cubic SnTe was studied in r2SCAN+rVV10, where its rigidity modulus equals 32 GPa and its Young modulus equals 78 GPa. Experimentally, it has a shear modulus of 20.8 GPa (isotropic average of measured elastic constants) and a Young's modulus of 51.2 GPa (ultrasonic pulse echo).

Within r2SCAN+rVV10, Tl2TiB2O6 (R-3, #148) (non-spin-polarized) is found to have a rigidity modulus of 27.1 GPa and a Young modulus of 65.4 GPa.

LaIrGa (P-62m) (no spin) was studied in r²SCAN, where its rigidity modulus equals 13 GPa and its Young modulus equals 35 GPa.

LuTa2B6 (lutetium tantalum boride) (P6/mmm, #191) was studied in r²SCAN, where its rigidity modulus equals 227.9 GPa and its Young modulus equals 534 GPa.

TaW3Si8 (tantalum tungsten silicide) (P4/mmm, #123) was studied in r²SCAN, where its rigidity modulus equals 181.2 GPa and its Young modulus equals 428 GPa.

Within GGA-PBE, Ni6As (nickel arsenide) (P63/m, #176) is found to have a rigidity modulus of 44 GPa and a Young modulus of 122 GPa.

intermetallic LaIn2 (Imma, #74) (non-spin-polarized) was studied in r²SCAN, where its rigidity modulus equals 31 GPa and its Young modulus equals 79 GPa.

SrGaGe (strontium gallium germanide) (P63mc, #186) was studied in r²SCAN, where its rigidity modulus equals 41 GPa and its Young modulus equals 98 GPa.

W3TaSiP (C2, #5) was studied in r²SCAN, where its rigidity modulus equals 129 GPa and its Young modulus equals 335 GPa.

Within r²SCAN, BaLuCuS3 (barium lutetium copper sulfide) (Cmcm, #63) is found to have a rigidity modulus of 35.3 GPa and a Young modulus of 89 GPa.

SnRb2TeO6 (P-31c, #163) was studied in r2SCAN+rVV10, where its rigidity modulus equals 34 GPa and its Young modulus equals 90 GPa.

intermetallic SrGa4 (I4/mmm, #139) was studied in r²SCAN, where its rigidity modulus equals 32 GPa and its Young modulus equals 81 GPa.

Within GGA-PBE, intermetallic ZrBe2 (Fd-3m, #227) is found to have a rigidity modulus of 64 GPa and a Young modulus of 161 GPa.

Within r2SCAN+rVV10, TlInI2 (thallium indium iodide) (Amm2, #38) is found to have a rigidity modulus of 9 GPa and a Young modulus of 24 GPa.

Within r2SCAN+rVV10, RbS (rubidium sulfide) (P-62m, #189) is found to have a rigidity modulus of 8 GPa and a Young modulus of 22 GPa.

anti-Ruddlesden–Popper Ca4As2O (I4/mmm) was studied in r²SCAN, where its rigidity modulus equals 46 GPa and its Young modulus equals 111 GPa.

ordered Na0.5Li0.5TaO3 (R3, #146) (non-spin-polarized) was studied in r²SCAN, where its rigidity modulus equals 42 GPa and its Young modulus equals 109 GPa.

Within r2SCAN+rVV10, orthorhombic SiP2 (Pbam) is found to have a rigidity modulus of 19 GPa and a Young modulus of 45 GPa.

Within r2SCAN+U, FeBPO6H2 (P3221, #154) is found to have a rigidity modulus of 41 GPa and a Young modulus of 108 GPa.

Within r²SCAN, intermetallic Ni2CoAl (P4/mmm, #123) is found to have a rigidity modulus of 92 GPa and a Young modulus of 238 GPa.

Within r²SCAN, LuAlSi (lutetium aluminum silicide) (Cmcm, #63) is found to have a rigidity modulus of 72.8 GPa and a Young modulus of 175 GPa.

Cs2TeOF4 (Cmcm, #63) was studied in r²SCAN, where its rigidity modulus equals 10 GPa and its Young modulus equals 26 GPa.

Within r2SCAN+rVV10, Tl4Ge2Te5 (P-1) is found to have a rigidity modulus of 10 GPa and a Young modulus of 25 GPa.

Ni4SnGe2Si (Pm) was studied in r²SCAN, where its rigidity modulus equals 59 GPa and its Young modulus equals 155 GPa.